formula, space group, system, theory, calculated minimum vertical band gap [eV], experiment
ZrO2, Pca21, +2.4% shear strain between [001] and [010], BLYP, 3.851, "unstrained ZrO2 (monoclinic, P21/c): smallest direct gap 5.3 eV (electron energy loss spectroscopy)"